Measurements on unstrained SiO2 (P42/mnm) find an optical gap of 8.75 eV (single crystal, 290 K, optical absorption threshold).
Task: estimate the PBEsol result for alpha-cristobalite SiO2 [P41212] (+3.6% biaxial strain in the (001) plane, other dimensions held).
Answer: calculated direct band gap 5.415 eV

Q: What does HSE06@PBE give for hexagonal KAs4O6I [P6/mmm] (ε_biax = +0.5% in the (0001) plane)?
A: The calculated direct band gap is 3.769 eV.

Task: estimate the HSE06@PBE result for orthorhombic CaMgAsI [Pmm2].
Answer: calculated direct band gap 2.042 eV

When SrTiO3 (perovskite, Pm-3m) is measured, the smallest direct gap is 3.75 eV (ellipsometry).
Task: estimate the LDA result for orthorhombic strontium titanium trioxide (SrTiO3) [Amm2] (remark: doubtful).
Answer: calculated direct band gap 2.174 eV

Task: estimate the PBE result for β-YPS [C2/m] (ε_biax = +1.5% in the (100) plane).
Answer: calculated direct band gap 4.997 eV

Q: What does BLYP give for orthorhombic TiSO5 [Pnma]?
A: The calculated direct band gap is 2.197 eV.

Task: estimate the PBEsol result for rhombohedral In2Ga2P3As [R3m] (ε_biax = +3% in the (0001) plane) (remark: doubtful: the gap is so narrow that the bands may be crossed or inverted).
Answer: calculated direct band gap 0.142 eV

Q: What does PBE give for ScGaAl2N4 [Pm] (+1.8% shear strain between [001] and [010])?
A: The calculated direct band gap is 3.249 eV.

Experiment gives unstrained Al2O3 (α, R-3c) a band gap of 8.8 eV (direct).
Q: What does GW (G0W0@PBE) give for rhombohedral aluminum(III) oxide (Al2O3) [R3m] (+0.8% uniaxial deformation along [0001])?
A: The calculated direct band gap is 6.338 eV.

Q: What does HSE06@PBE give for monoclinic Mg2CdHgTe4 [Cm] (ε_biax = +0.75% in the (001) plane)?
A: The calculated direct band gap is 1.735 eV.

Q: What does HSE06 give for trigonal ordered WS1.5Te0.5 [P3m1]?
A: The calculated direct band gap is 1.318 eV.

Task: estimate the HSE06@PBE result for Ge3Si3N8 [Pm] (-1.5% biaxial strain in the (100) plane).
Answer: calculated direct band gap 5.006 eV

Experimentally, unstrained CdTiO3 (Pnma) has a band gap of 2.8 eV (powder, diffuse reflectance).
Q: What does r2SCAN+rVV10 give for cubic perovskite CdTiO3 [Pm-3m] (on the lattice of EuTiO3)?
A: The calculated direct band gap is 1.065 eV.

In the lab, unstrained SiC (3C, F-43m) shows a smallest direct gap of 6.0 eV (298 K).
Task: estimate the PBE result for 8H-carborundum (+1.5% uniaxial deformation along [11-20]).
Answer: calculated direct band gap 2.836 eV

Q: What does r2SCAN give for Sr2InPO6 [Fm-3m]?
A: The calculated direct band gap is 2.161 eV.

When unstrained SrTaNO2 (tetragonal perovskite, I4/mcm) is measured, the band gap is 2.1 eV (powder, diffuse reflectance).
Task: estimate the PBE+SOC result for perovskite SrTaNO2 [I4/mcm] (+4.5% biaxial strain in the (100) plane, other dimensions held).
Answer: calculated direct band gap 0.823 eV

Q: What does rev-vdW-DF2 give for orthorhombic SiMoN2Br4 [Amm2]?
A: The calculated direct band gap is 1.792 eV.

Experiment gives MgCl2 (R-3m) a band gap of 9.2 eV.
Q: What does r2SCAN+rVV10 give for CdCl2-type anhydrous magnesium chloride?
A: The calculated direct band gap is 6.361 eV.

Experiment gives Si (Fd-3m) a smallest direct gap of 3.4 eV (300 K).
Q: What does HSE06 give for diamond cubic elemental silicon [Fd-3m]?
A: The calculated direct band gap is 3.320 eV.

Task: estimate the PBE+D3(BJ) result for Na4SiCO6 [C2] (at 8 GPa).
Answer: calculated direct band gap 3.327 eV

Task: estimate the HSE06@PBE result for tetragonal Cd4SnSiO8 [I-4] (-0.75% uniaxial deformation along [001]).
Answer: calculated direct band gap 2.473 eV

Measurements on Sb2O3 (Pccn) find an optical gap of 3.32 eV (taking the transition as direct, at an unstated temperature, by diffuse reflectance, on a powder).
Task: estimate the PBEsol result for orthorhombic antimony sesquioxide (Sb2O3) [Pccn] (remark: doubtful).
Answer: calculated direct band gap 1.951 eV

Measurements on GaTe0.5Se0.5 (alloy, monoclinic, C2/m) find a band gap of 1.8 eV (nanostructure, photoluminescence).
Q: What does GW (G0W0@PBE) give for hexagonal ordered GaTe0.5Se0.5 [P-6m2]?
A: The calculated direct band gap is 0.855 eV.

Q: What does rev-vdW-DF2 give for BiBr3 [P-3]?
A: The calculated direct band gap is 2.743 eV.